Simulation summary

When LaIr4B4 (P42/n) is measured, the volume is 12.99 Å³/atom (diffraction). Calculations on LaIr4B4 (P4_2/nmc, tetragonal) with PBE yield a volume of 12 Å³/atom. With r2SCAN, we obtain for LiOsMoO6 (P321, trigonal) a volume of 10 Å³/atom. Calculations on W2IrB6 (R-3m) with r2SCAN yield a volume of 9 Å³/atom. When BaSnS2 (P21/c) is measured, the density is 4.65 g/cm³ (monoclinic, calculated from X-ray cell). Calculations on BaSnS2 (P2_1/c, monoclinic) with r2SCAN+rVV10 yield a density of 4.61 g/cm³, an energy above competing phases of -15 meV/atom and a cohesive energy of 4.49 eV/atom. With HSE06, we obtain for LiBF4 (Cmcm, orthorhombic) a calculated least direct gap of 11.40 eV. Calculations on RbOH·2H2O (Pmc2_1, orthorhombic) with r2SCAN+rVV10 yield a density of 2.46 g/cm³, an energy above competing phases of 21 meV/atom and a cohesive energy of 3.58 eV/atom. With r2SCAN+U, we obtain for Ba4CoTaO8 (Cmmm, orthorhombic) a largest atomic moment of 2.96 μB, a magnetisation of 0.00 T and a lead of parallel spins over the best other order of -15 meV per magnetic atom. Calculations on CaY2C (P6_3/mmc, hexagonal) with r2SCAN yield a formation energy of -0.3 eV/atom. Measurements on ZnSc2S4 (Fd-3m) find a band gap of 2.1 eV (powder, 300 K, optical). Calculations on ZnSc2S4 thiospinel with HSEsol yield a calculated band gap of 1.4 eV. Calculations on BaCoMnOS2 (P2_1/m, monoclinic) with r2SCAN yield a largest atomic moment of 3.61 μB, a magnetisation of 0.00 T and a lead of parallel spins over the best other order of -196.7 meV per magnetic atom. Calculations on SrPd2AuAl2 (Cmmm) with r2SCAN yield a formation energy of -0.8 eV/atom. Calculations on KMnVO4 (Cmcm, orthorhombic) with r2SCAN+U yield a calculated least direct gap of 3.11 eV. In the lab, RbFeF4 (Pbcm) shows a volume of 15.10 Å³/atom (diffraction). Calculations on RbFeF4 (Pbcm, orthorhombic) with r2SCAN+U yield a volume of 15 Å³/atom. Calculations on BiAsO3 (P-1) with r2SCAN yield a density of 7.13 g/cm³, an energy above competing phases of 30 meV/atom and a cohesive energy of 4.05 eV/atom. Calculations on BiSeBr (Pnma, orthorhombic) with r2SCAN+D4 yield a magnetic moment of 0.0 μB/atom. With r2SCAN, we obtain for Sc2MgHf6 (C2/m, monoclinic) a magnetic moment of 0.0 μB/atom. With r2SCAN+U+V (U and V by linear response), we obtain for rutile-type FeF2 (element: Fe) a largest moment of an atom by r2SCAN+U+V of 3.46 μB. Calculations on Mg2CrF6 (Pmn2_1, orthorhombic) with r2SCAN+rVV10 yield a density of 3.42 g/cm³, an energy above competing phases of 53 meV/atom and a cohesive energy of 4.87 eV/atom. With PBE, we obtain for Fe5Rh3 (Im-3m, cubic) a volume of 13 Å³/atom. Calculations on Li2AlCrO4 (P2/c, monoclinic) with r2SCAN+U yield a magnetic moment of 0.0 μB/atom. In experiments on ZnP2O6 (phase not stated), the formation enthalpy is -497.9 kcal/mol (single crystal, 298.15 K). Calculations on ZnP2O6 (C2, monoclinic) with r2SCAN yield a formation energy of -2.2 eV/atom. With r2SCAN+D4, we obtain for OH2SeCl2 (P-1, triclinic) a formation energy of -0.7 eV/atom. With r2SCAN, we obtain for Gd2Re2Si2C (C2/m, monoclinic) a volume of 17 Å³/atom. Calculations on K2BeF4 (Fd-3m, cubic) with r2SCAN+rVV10 yield a formation energy of -3.2 eV/atom. Calculations on MgBe2F6 (I-42m, tetragonal) with PBE yield a magnetic moment of 0.0 μB/atom. Calculations on Sr2CrRuO6 (R-3, rhombohedral) with PBE yield a largest atomic moment of 1.86 μB and a magnetisation of 0.00 T. With r2SCAN, we obtain for RaOs2O6 (Cmcm) a magnetic moment of 0.0 μB/atom. With r2SCAN+rVV10, we obtain for RbSc2F7 (I4/mmm, tetragonal) a magnetic moment of 0.0 μB/atom. With PBE, we obtain for BaAu3 (P6_3/mmc, hexagonal) a volume of 27 Å³/atom. With r2SCAN+rVV10, we obtain for NbBS (P-6m2, hexagonal) a formation energy of -1.1 eV/atom. In experiments on ZnIn2S4 (Fd-3m), the band gap is 2.4 eV (spinel, 80 K, photoluminescence and resonant Raman). Calculations on cubic spinel ZnIn2S4 with DD-RSH-CAM with spin-orbit coupling yield a calculated band gap of 2.8 eV. With PBE, we obtain for Nb2ReRu (Fm-3m) a density of 12.13 g/cm³, an energy above competing phases of 1 meV/atom, a cohesive energy of 7.38 eV/atom and a states at Fermi level of 0.77 per eV per atom.